* (11-20)-oriented C2SiV surface (P3m1), 4.7 Å film: PBEsol calculated band gap 0.0 eV
* NiAl, (11-20) film, about 8 Å thick ({110} on the underlying cubic axes): PBEsol density of states within about 0.2 eV of the Fermi level 0.577 states/eV per atom
* (010)-oriented CoFe3NiPd surface (Amm2), 7.3 Å film: EAM (force field) surface energy 1.7 J/m²
* (101)-oriented BaMn2P2 surface (I4/mmm), 10.8 Å film: vdW-DF-C09 magnetic moment 0.7 μB per atom
* (001)-oriented diamond cubic elemental silicon surface (Fd-3m), 10.9 Å film, hydrogen-capped: HSE06@PBE electron affinity 3.5 eV
* (110)-oriented Li2MgTl surface (Fm-3m), 9.4 Å film: PBE calculated band gap 0.0 eV
* (11-20)-oriented C2GaNb surface (P-3m1), 5.3 Å film: PBEsol work function 4.6 eV
* HfGeO4 (Cmmm), (100) surface, 13.1 Å film: PBE ionization energy 7.8 eV
* alpha-Si3N4 (P31c), neutral Si vacancy (site 2 of 2), 28-atom cell: PBEsol calculated widest gap near the Fermi level 3.498 eV, calculated gap between filled and empty levels 0.000 eV; vs experimental value: undoped Si3N4 (P31c): optical gap = 5.6 eV (powder, diffuse reflectance edge)
* Co2CrSi (Fm-3m): PBEsol density of states within about 0.4 eV of the Fermi level 0.709 states/eV per atom, spin polarisation near the Fermi level 75.19 %, largest spin moment on one atom 1.866 μB
* B2 AlIr: PBEsol (remark: doubtful) density of states within about 0.2 eV of the Fermi level 0.236 states/eV per atom
* S4TiV (P-3m1), neutral titanium monovacancy, under -2.4% of biaxial strain in the (0001) plane, 24-atom cell, from the pure elements: LDA (remark: doubtful: it includes the strain energy of another functional's geometry) formation energy 7.1 eV